DFT results

At the LDA level, Y2SnN (space group R-3m) shows a density of electronic states g(E) within roughly 0.2 eV on either side of the Fermi level of 0.284 states/eV per atom and a Fermi-surface average of vF of 5.930 10⁵ m/s.

According to r²SCAN, the (001) surface of W2Mo8Cr (space group C2/m) (13.4 Å film) has a work function φ of 3.81 eV.

According to vdW-DF-C09, Zr₂Hf₃N₄ (space group C2/m) has a calculated electronic band gap of 0.00 eV.

At the PBEsol+D3 level, ordered BiI₀.₅Br₂.₅ (space group P1) (remark: doubtful: it includes the strain energy of another functional's geometry) shows a ΔEf of -0.95 eV/atom.

At the r²SCAN level, Sc₅SiSe₂S₃ (space group C2/m) shows a ρ of 3.694 g/cm3, an average nearest-neighbor distance of 2.630 Å, a lattice parameter a of 11.85 Å, a unit-cell edge length b of 5.362 Å, a cell length c of 7.510 Å and a β angle of the conventional unit cell of 107.3 degrees.

According to HSE06, Na at the Sr position (NaSr) (next to 12 Al and 4 Sr) in ordered Sr₀.₇₅Ca₀.₂₅Al₂ (space group P3m1) (1-in-9 replacement) has a density of electronic states g(E) within roughly 0.4 eV on either side of the Fermi level of 0.399 states/eV per atom.

According to OFR2, InNi₄Zr (space group F4̄3m) has a density of electronic states g(E) within roughly 0.4 eV on either side of the Fermi level of 0.838 states/eV per atom.

According to PBEsol, CdNaAs (space group F4̄3m) has a lattice parameter a of 6.508 Å, a ρ of 5.068 g/cm3, an average nearest-neighbor distance of 2.818 Å and a mean separation ⟨d⟩ between arsenic and its 8 closest neighbors of 2.818 Å.

According to PBEsol, a neutral Ga-on-As antisite (GaAs) in Al₃GaP₃As (space group Amm2) (32-atom supercell) (remark: doubtful: the moment doesn't fit the electron count, so bands are partly filled on this k-mesh) has a total magnetization of the cell of 1.148 μ_B and a maximum local spin moment of 0.194 μ_B.

Measurements on ZnO (Fm-3m) find a bulk modulus of 194 GPa (powder, 300 K, high-pressure X-ray diffraction). According to vdW-DF3-opt2, rock salt ZnO has a bulk elastic modulus of 180 GPa.

At the HSE06 level, a (112̄0) slab of La₃P₂ (space group R3̄m) (t_film = 6.2 Å) (remark: doubtful: it includes the strain energy of another functional's geometry) shows a surface energy γ of 0.98 J m-2.

At the vdW-DF2 level, a (112̄0) slab of AuLaO (space group R3̄m) (t_film = 4.1 Å) shows a CBM depth below vacuum of 2.83 eV.

At the MACE-MPA-0 (machine-learned potential) level, the (001) surface of Ba2ScO4 (space group I4/mmm) (6.6 Å film) shows a surface energy γ of 0.35 J m-2.

At the AM05 level, a neutral Si vacancy (VSi) (site 1 of 2) in ordered Sn₀.₂₅Si₀.₂₅Ge₀.₅ (space group C222) (supercell size: 24 atoms, reference: pure elements) (remark: doubtful: it includes the strain energy of another functional's geometry) shows a formation energy of 2.24 eV.

According to HSE06, a (100) slab of CuAuZr (space group I4mm) (t_film = 6.8 Å) (remark: doubtful: it includes the strain energy of another functional's geometry) has a surface energy γ of 1.90 J m-2.

At the r²SCAN+D3(BJ)-ATM level, a (110) slab of IrScLiSb (space group F4̄3m) (t_film = 11.3 Å) shows a work function φ of 2.59 eV.